Calculated properties

Compound & Space group & Case & Method & Result & experimental value \\
\hline
InSc₃BN₅ & Imm2 & - & r²SCAN & lowest optical phonon at the zone centre (negative if imaginary) -714.1 cm⁻¹ & - \\
Au₂KRbSeS & Amm2 & +0.5% isotropic strain within the (001) plane & PBEsol & lowest optical phonon at the zone centre (negative if imaginary) 21.46 cm⁻¹; mean electronic relative permittivity 4.822; long-wavelength refractive index (mean over directions) 2.196 & - \\
Mg₅Se₂Te₃ & I4̄m2 & -1.6% [001] uniaxial strain & PBEsol & lowest optical phonon at the zone centre (negative if imaginary) 38.29 cm⁻¹; mean electronic relative permittivity 5.373; long-wavelength refractive index (mean over directions) 2.318; birefringence (extraordinary less ordinary index) 0.000 & - \\
gamma-Ge3N4 & Fd-3m & -1.5% uniaxial strain along [111] & r²SCAN & lowest optical phonon at the zone centre (negative if imaginary) 155.6 cm⁻¹; mean electronic relative permittivity 6.240; long-wavelength refractive index (mean over directions) 2.498; birefringence (extraordinary less ordinary index) -0.031 & unstrained Ge3N4 (Fd-3m): refractive index 2.4 (Brillouin scattering combined with laser ultrasonics) \\
SnHg₂Te₂Se₂ & P2 & at 6 GPa & r²SCAN & lowest optical phonon at the zone centre (negative if imaginary) 19.83 cm⁻¹ & - \\
MgCd7Te8 & P3m1 & - & r²SCAN & lowest optical phonon at the zone centre (negative if imaginary) 28.14 cm⁻¹; mean lattice thermal conductivity at 300 K 3.973 W/(m K); lattice thermal conductivity across the c axis at 300 K 3.772 W/(m K); lattice thermal conductivity along the c axis at 300 K 4.375 W/(m K); mean lattice thermal conductivity at 300 K with a single isotope of each element 4.020 W/(m K) & - \\
TlKRb₂Cl₄ & P2/m & - & r²SCAN & lowest optical phonon at the zone centre (negative if imaginary) 35.75 cm⁻¹ & - \\
Al₃Ga₅N₈ & P3m1 & - & PBEsol & lowest optical phonon at the zone centre (negative if imaginary) 63.36 cm⁻¹; mean electronic relative permittivity 5.342; long-wavelength refractive index (mean over directions) 2.311; birefringence (extraordinary less ordinary index) 0.035 & - \\
Al₄GaP₂As₃ & I4̄m2 & - & PBEsol & lowest optical phonon at the zone centre (negative if imaginary) 71.71 cm⁻¹ & - \\
SnHf₂ & I4/mcm & - & PBEsol & lowest optical phonon at the zone centre (negative if imaginary) 34.49 cm⁻¹; resistivity from phonons at 300 K (in the basal plane) 53.04 μΩ cm; resistivity from phonons at 300 K (along c) 27.41 μΩ cm; electron-phonon coupling constant λ 0.479; electrons' mean free path at 300 K 6.819 nm & - \\
InBiNa₂Se₄ & P2/m & - & r²SCAN & lowest optical phonon at the zone centre (negative if imaginary) 51.73 cm⁻¹ & - \\
CuAuCa₂ & Amm2 & - & PET-MAD-S 1.6 (machine-learned potential) & lowest optical phonon at the zone centre (negative if imaginary) 90.97 cm⁻¹ & - \\
CaSrSe₆ & P4̄ & - & r²SCAN & lowest optical phonon at the zone centre (negative if imaginary) 45.72 cm⁻¹; mean electronic relative permittivity 8.272; long-wavelength refractive index (mean over directions) 2.876 & - \\
Pd₄GeSi & P4/mmm & - & PET-OMat-S (machine-learned potential) & lowest optical phonon at the zone centre (negative if imaginary) 102.4 cm⁻¹ & - \\
MoPt2-type Pt₂W & - & - & rev-vdW-DF2 & lowest optical phonon at the zone centre (negative if imaginary) 109.1 cm⁻¹ & - \\
NbZrSb & I4/mmm & -1% isotropic strain within the (100) plane & PBEsol & lowest optical phonon at the zone centre (negative if imaginary) 86.78 cm⁻¹ & - \\